compound & symmetry & case & method & remark & result & observed \\
\hline
Al1 Co2 Nd2 & Immm & under 20 GPa & r2SCAN & - & electronic DOS in a window of about ±0.2 eV centered on the Fermi energy 0.886 states/eV per atom; spin polarisation near the Fermi level 17.79 %; largest local spin magnetic moment μ_spin 2.796 μ_B & - \\
Al1 Na1 Si1 & P4/nmm & (001) biaxial strain, ε = -2% & PET-OMat-S (machine-learned potential) & - & wavenumber of the lowest-lying optical phonon at the Brillouin zone centre (negative if imaginary) 119.2 1/cm & - \\
PtZrTiSe6 & Cm & on the lattice of HfZrTiSe6 & PBEsol & - & computed E_g^dir 0.421 eV & - \\
pyrite-type GeN2 & Pa-3 & -1% uniaxial strain along [111] & r2SCANh & - & computed E_g^dir 4.449 eV; 50th-percentile optical transition energy 9.954 eV & - \\
CuSn2 & Fm-3m & on the lattice of IrSn2 & r2SCAN & - & K_0 83 GPa & - \\
Ge1 Mn2 Sn1 & P4/mmm & in the unit cell of Mn₂GeAl & r2SCAN & - & electronic DOS in a window of about ±0.2 eV centered on the Fermi energy 0.798 states/eV per atom; Fermi velocity averaged over the Fermi surface 3.424 10⁵ m/s; spin polarisation near the Fermi level -27.21 %; largest local spin magnetic moment μ_spin 2.243 μ_B & - \\
TiPd6Ge6 & P6/mmm & - & PET-OMat-S (machine-learned potential) & without LO-TO splitting & highest phonon wavenumber at q = 0 (without LO–TO splitting) 277 1/cm & - \\
Al1 Ga2 N3 & C222 & - & r2SCAN & - & K_0 199 GPa & - \\
Ni3 Pd1 & C2/m & FM state & PBEsol & - & volume per atom 11.6 Å3/atom & - \\
CF₄ phase II & - & under 3 GPa & HSE06+D3 & doubtful: the pseudopotential, basis or grid may have caused an error & cell parameter a 8.028 Å; b lattice parameter 3.983 Å; cell length c 7.745 Å; density 2.691 g/cm3; dilatation ΔV/V -17.81 % & CF4 (C2/c): a = 8.435, b = 4.32, c = 8.48 Å (diffraction, on the paper's own axes) \\
tetragonal BaO2 & I4/mmm & - & PBEsol & - & stiffness matrix element C33 146.9 GPa; stiffness matrix element C44 28.98 GPa; VRH Poisson's ratio 0.288; longitudinal wave speed c_L in a polycrystal 4.782 km s⁻¹; aggregate shear-wave velocity V_S 2.610 km s⁻¹; Debye characteristic temperature from elastic data 341.9 K & - \\
AlB2-type CrB2 & P6/mmm & - & PBEsol & - & density 5.499 g/cm3; average nearest-neighbour interatomic distance 1.898 Å; cell parameter a 2.987 Å; cell length c 2.877 Å; average distance from the Cr site to its 12 nearest neighbors 2.246 Å & density = 5.22 g/cm³ (pycnometry), a = 2.969, c = 3.066 Å (θ, AlB2 type) \\
ScGaNb2O8 & P-1 & +3% biaxial strain in the (010) plane & PBEsol & - & harmonic mean of the directional hole effective masses 1.969 mₑ; strain energy 19.25 meV per atom; half-trace of the in-plane stress tensor (compression negative) 9.443 GPa & - \\
As1 W1 & Pnma & (001) biaxial strain, ε = +2% & r2SCAN & - & volume per atom 16.7 Å3/atom & - \\
Co1 Ir7 Ru4 & C2 & uniaxial ε_[010] = -3.6%, ε_⊥ = 0 & OFR2 & - & electronic DOS in a window of about ±0.4 eV centered on the Fermi energy 0.947 states/eV per atom & - \\
ZnSiO3 & R32 & -1.5% biaxial strain in the (0001) plane, other dimensions held & PBEsol & without LO-TO splitting & highest phonon wavenumber at q = 0 (without LO–TO splitting) 825 1/cm & - \\